{"formula": "OsSb2", "sg": "Pnnm", "experiment": "a = 5.912, b = 6.653, c = 3.196 Å (diffraction, on the paper's own axes)", "xc": "DFT (LDA)", "unit-cell parameter a [Å]": 5.918, "lattice parameter b [Å]": 6.649, "lattice parameter c [Å]": 3.187}